Computed values

With LDA, we obtain for PbZnP₂ (I4̄2d) ((001) in-plane biaxial strain of +3%) an E(ε) − E(0) of 12.73 meV per atom and an average in-plane stress (σ_xx + σ_yy)/2 (tensile > 0) of 2.887 GPa.
With GAM, we obtain for RhAlCu6 (P4/mmm) an atomic volume of 13 Å³ per atom.
Calculations on AlInCd₃S₆ (R3m) with PET-OMat-S+D3(BJ) (machine-learned potential) (remark: without LO-TO splitting) yield an ω_max(Γ) of 381 1/cm.
Calculations on PtMn (Pm-3m) (on the lattice of NiMn) with LDA (VWN) yield an average DOS within approximately ±0.2 eV of the Fermi level of 1.177 states/eV per atom, a Fermi velocity averaged over the Fermi surface of 3.979 10⁵ m/s, a degree of spin polarisation around E_F of -24.45 % and a maximum site-projected spin moment of 3.212 μ_B. Measurements on unstrained PtMn (P4/mmm) find an ordered moment of 4.3 μB (for Mn, atomically ordered).
With r2SCAN+D3(BJ), we obtain for ZrSn2S6 (R-3) a formation enthalpy of -1.0 eV atom⁻¹.
With HSE06, we obtain for Ti3Mo2 (I4/mmm) a compression modulus of 154 GPa.
With LDA, we obtain for AlB₃P₂Sb₂ (Cmm2) a formation enthalpy of 0.2 eV atom⁻¹.
With PBEsol, we obtain for Ag2Al2Se3S (C2) a calculated VBM–CBM gap of 1.3 eV.
With r2SCAN, we obtain for Hf2Ti3MoN6 (P-3m1) a calculated density of 9.131 g/cc, a mean distance to the closest neighbouring atom of 2.156 Å, a cell parameter a of 3.088 Å, a unit-cell parameter c of 14.98 Å and an average of the 6 shortest interatomic distances from the Mo site of 2.186 Å.
Calculations on Al₄YSr (F4̄3m) with r2SCAN yield a cell parameter a of 8.037 Å, a calculated density of 3.639 g/cc, a mean distance to the closest neighbouring atom of 2.998 Å and a mean bond length at the Al site for 6-fold coordination of 2.842 Å.
With HSE12s, we obtain for Au₂IrRu (I4̄m2) a calculated VBM–CBM gap of 0.0 eV.
With PBEsol, we obtain for Cd₂SrC₃N₆ (C2/m) (remark: doubtful) an electron effective mass m* of 0.71 m₀.
Calculations on cubic SrF₂ (applied [001]–[110] shear of +3%) with PBEsol yield a lowest q = 0 optical phonon frequency ν_opt (minus sign if imaginary) of 204.9 1/cm, a lattice thermal conductivity at 300 K, averaged over x, y and z of 7.683 W m⁻¹ K⁻¹ and a Tr(κ_L)/3 at 300 K with zero isotopic mass variance of 7.694 W m⁻¹ K⁻¹. Experiment gives unstrained SrF2 (Fm-3m) a thermal conductivity of 8 W/(m K) (single crystal).
With PBEsol, we obtain for SnTl₂Te (I4̄2d) (remark: without LO-TO splitting) an ω_max(Γ) of 156 1/cm.
With MACE-MPA-0 (machine-learned potential), we obtain for RuV₂ (P3̄m1) a VRH shear modulus G of 94.45 GPa, a VRH-averaged elastic modulus E of 251.2 GPa, a c11 of 361.7 GPa, a c12 of 174.6 GPa, a c13 of 194.1 GPa and a c33 of 369.1 GPa.
With r2SCAN, we obtain for zinc-blende GaSb ((111) in-plane biaxial strain of +1.2%) a cell parameter a of 6.172 Å, a calculated density of 5.411 g/cc, a mean distance to the closest neighbouring atom of 2.658 Å, a min. Ga–1NN distance of 2.658 Å, a longest Ga bond length in the first coordination shell of 2.677 Å and a (111) out-of-plane strain of -0.534 %. As measured, unstrained GaSb (zincblende, F-43m) has a = 6.096 Å (300 K) and a density of 5.62 g/cm³.
Calculations on K2AgRhH6 (P-3m1) with HISS yield an electron effective mass m* of 0.60 m₀.
Calculations on AgSr₂O₂Br (R3̄m) with EV93 yield a calculated VBM–CBM gap of 3.3 eV.
Calculations on InTi₂N (R3̄m) with r2SCAN yield a calculated density of 6.501 g/cc, a mean distance to the closest neighbouring atom of 2.317 Å, a cell parameter a of 3.067 Å, a unit-cell parameter c of 21.12 Å and an average of the 3 shortest interatomic distances from the Ti site of 2.094 Å. In the lab, InTi2N (hexagonal, P63/mmc) shows a density of 6.54 g/cm³ (X-ray density).
Calculations on AlCu₄Sc (F4̄3m) with r2SCAN yield a lowest q = 0 optical phonon frequency ν_opt (minus sign if imaginary) of 95.52 1/cm.
With r2SCAN+D3(BJ), we obtain for LaFClI (R3m) a formation enthalpy of -3.2 eV atom⁻¹.
With r2SCAN, we obtain for ZnCdHfO4 (Amm2) an atomic volume of 13 Å³ per atom.
With PBEsol, we obtain for ordered ZrSe₀.₅S₀.₅ (Imma) (remark: without LO-TO splitting) an ω_max(Γ) of 294 1/cm.
Calculations on Cd3ZnS3Te (P3m1) with HSE06 yield a calculated minimum vertical band gap of 0.638 eV.
Calculations on AuCu2SbS4 (I-42m) (-1% uniaxial strain along [001]) with HSEsol (remark: doubtful) yield a calculated VBM–CBM gap of 0.5 eV.
Calculations on NbInGa (Cmcm) with PBEsol+DMFT yield a largest long-lived d-shell local moment in the paramagnetic state of 0.110 μ_B, a maximum equal-time d-shell moment of 1.739 μ_B and a QP mass enhancement of 1.103.
Calculations on Hg3ZnS4 (I-42m) with revM06 yield a calculated minimum vertical band gap of 2.355 eV.
With rev-vdW-DF2, we obtain for HfSnSiGeO₇ (P1) (ε_[001] = -3.6%, uniaxial) an atomic volume of 13 Å³ per atom.
Calculations on CdPb₂S₂Se (P3̄m1) (pressure: 1 GPa) with LDA yield an atomic volume of 23 Å³ per atom.
With HSE06, we obtain for ScSeF (Cmcm) a calculated VBM–CBM gap of 2.3 eV.
With PBEsol, we obtain for AgScS₂ (P4̄2₁m) an atomic volume of 19 Å³ per atom.
With PBEsol, we obtain for ScBaF₅ (P4/mmm) (at the lattice parameters of BaYF₅) (remark: without LO-TO splitting) an ω_max(Γ) of 448 1/cm.